In the lab, unstrained MoS4W (alloy, P63/mmc) shows a band gap of 1.4 eV (photoluminescence at ambient conditions). With PBE0, we obtain for hexagonal MoS<sub>4</sub>W (space group P-6m2) (ε = +2% along [11-20], all other strain components zero) a calculated electronic band gap of 1.97 eV.
With GGA-PBEsol, we obtain for trigonal lutetium scandate (LuScO<sub>3</sub>) (space group P3m1) a frequency of the lowest Γ-point optical mode (negative values denote imaginary frequencies) of 144.2 cm⁻¹, a direction-averaged optical dielectric constant of 4.921, a n<sub>∞</sub> (orientational average) of 2.218 and an optical anisotropy Δn (n<sub>e</sub> − n<sub>o</sub>) of -0.069.